Computed values

At the MACE-MPA-0 (machine-learned potential) level, NbTa2N3 [P-62m] shows a cell volume per atom of 11.2 A^3/atom.

According to r2SCAN+D3(BJ)-ATM, CuIrMo2 [Pmm2] has a cell volume per atom of 14.1 A^3/atom.

According to PET-MAD-S 1.6 (machine-learned potential), CdCN2 [R-3m] has a cell volume per atom of 13.2 A^3/atom. In the lab, it shows a volume of 13.10 Å³/atom (diffraction).

According to DFT-r2SCAN, HfSiC2 [R3m] (uniaxial strain ε = +1% along [0001]) has a cell volume per atom of 13.2 A^3/atom.

According to DFT-r2SCAN, CoRuZrSi2 [I-4m2] has a cell volume per atom of 14.5 A^3/atom.

According to DFT-PBEsol, LiF [Fm-3m] has a cell volume per atom of 8.0 A^3/atom. In experiments on it, the volume is 8.17 Å³/atom (diffraction).

At the DFT-r2SCAN level, L10 AlTi shows a cell volume per atom of 16.1 A^3/atom.

At the DFT (LDA) level, W shows a cell volume per atom of 15.4 A^3/atom. Measurements on W (Im-3m) find a volume of 15.85 Å³/atom (298 K, diffraction).

At the DFT-PBE level, 2H-Ag shows a cell volume per atom of 18.1 A^3/atom. In the lab, it shows a volume of 17.81 Å³/atom (diffraction).

According to PBEsol+D3(BJ), SnGeO4 [I41md] has a cell volume per atom of 11.0 A^3/atom.

At the r2SCAN+D4 level, antifluorite Rb2S [Fm-3m] shows a cell volume per atom of 38.8 A^3/atom. Experiment gives Rb2S (Fm-3m) a volume of 37.31 Å³/atom (diffraction).

At the DFT (LDA) level, Sr [Fm-3m] shows a cell volume per atom of 48.7 A^3/atom. When it is measured, the volume is 56.32 Å³/atom (diffraction).